Formula & Space group & System & Theory & Remark & Result & measured \\
\hline
PtPd2NiSi2Ge2 & Pm & - & LAK & doubtful: it includes the strain energy of another functional's geometry & PtPd$_2$NiGe$_4$–PtPd$_2$NiSi$_4$ mixing energy (Pm endmembers as reference) 10.52 meV per atom & - \\
CuPt-ordered In$_2$AsSb & - & (11-20) face, 6.7 Å film & PBEsol & - & computed lowest direct band-gap energy E$_{dir}$ 0.532 eV & InAs0.50Sb0.50 (alloy, zinc blende, F-43m): band gap = 0.11 eV (film, 5 K, magneto-infrared transmission) \\
tricobalt tetrasulfide & I4$_1$/amd, No. 141 & Co-site Ga (4-fold site), 1 in 12 & PBE & - & energy of substitution -0.12 eV & - \\
Ta$_2$NbSi$_6$ & C222, No. 21 & Nb-site vanadium, 1 in 4 & r2SCAN & - & electronic density of states near the Fermi level (within about 0.4 eV) 0.300 states/eV per atom & - \\
NbSSe & - & Br substituting for Se in a sheet, 25% Br & PBEsol & - & electronic density of states near the Fermi level (within about 0.4 eV) 0.531 states/eV per atom & - \\
BiSbSTe2 & R3m & sheet, 3 layers & PBE+D3(BJ) & doubtful & electron affinity (EA) 4.04 eV & - \\
ScInGa$_2$O$_6$ & Cm, No. 8 & - & PBE & doubtful: it includes the strain energy of another functional's geometry & formation enthalpy -2.16 eV/atom & - \\
RbAlHf$_2$O$_6$ & P4/mmm, No. 123 & - & PBE & doubtful & hole effective mass (harmonic mean over directions) 2.696 m_0 & - \\
LaY$_3$Se$_4$ & Pm-3m, No. 221 & La-site Zr, 1 in 4 & r2SCAN & - & energy of substitution 1.72 eV & - \\
zinc-blende SiGe & F-43m, No. 216 & (110) face, 7.9 Å film, hydrogen-capped & PBE & - & ionization energy 4.62 eV & - \\
4H-SnS2 & P63mc & sheet, 4 layers & PBE+D3(BJ) & doubtful & ionization energy 6.60 eV & SnS2 (P-3m1): ionisation energy = 6.44 eV (single crystal, 300 K, slight surface contamination, possible band bending, XPS) \\
BAs & - & (110) film, about 14 Å thick, with N for the outermost As & r2SCAN & - & computed E$_g$ 0.17 eV & - \\
silicon carbide & I-4m2, No. 119 & neutral vacant C site, under +1% of biaxial strain in the (001) plane, 32-atom cell, Si-rich & SevenNet-0 (machine-learned potential) & - & formation enthalpy 2.43 eV & - \\
AgCuAu2Sn2 & Immm & (100) surface, 8.0 Å film & PBE & - & electronic density of states near the Fermi level (within about 0.2 eV) 0.350 states/eV per atom & - \\
hexagonal vanadium diboride & - & - & LDA & - & electronic density of states near the Fermi level (within about 0.2 eV) 0.415 states/eV per atom; mean Fermi velocity ⟨v$_F$⟩ 4.849 10⁵ m/s & - \\
In$_4$Sb$_3$N & P-43m, No. 215 & - & PBEsol & - & volume per atom 29.4 Å³/atom & - \\